Computed values

According to DFT (LDA), Ba2NCl in No. 166 has a formation energy of -1.59 eV atom⁻¹.
According to DFT (PBEsol), Zn4Si in No. 87 has a cell volume per atom of 14.4 Å^3/atom.
At the HISS+SOC level, ZrTaNbSi6 in P2 shows a calculated band gap of 0.00 eV.
According to DFT (LDA), Rb2SiH6 in No. 225 (remark: without LO-TO splitting) has a highest Γ-point phonon frequency of 1744 cm⁻¹. Experiment gives it a highest zone-centre phonon of 1742 cm⁻¹ (powder, Raman).
According to DFT (r2SCAN), Ta2Ti3N5 in No. 187 has a net magnetization of 0.28 μB per atom.
According to HSE06+D3(BJ), PdSiS4 in No. 12 has a calculated minimum direct band gap of 1.529 eV.
According to HISS, HfAu3S4 in P-43m has a bulk modulus of 29 GPa.
According to vdW-DF2, Mg2Ga in No. 189 has a formation energy of -0.11 eV atom⁻¹. Measurements on Mg2Ga (P-62c) find a formation enthalpy of -35.1 kJ/mol (referred to solid Mg and solid Ga).
At the hybrid DFT (HSE06) level, Y2CoPtC in P4/mmm shows a N(E) within ~0.4 eV of E_F of 0.349 states/eV per atom.
According to SevenNet-0 (machine-learned potential), CdGaSbTe in No. 160 (+1.5% biaxial strain in the (0001) plane) has a cell volume per atom of 34.0 Å^3/atom.
At the SOGGA level, Ni6In2N in No. 225 shows a calculated band gap of 0.00 eV.
According to r2SCAN+SOC, Y2Pt3Zn in No. 166 has a cell volume per atom of 18.3 Å^3/atom.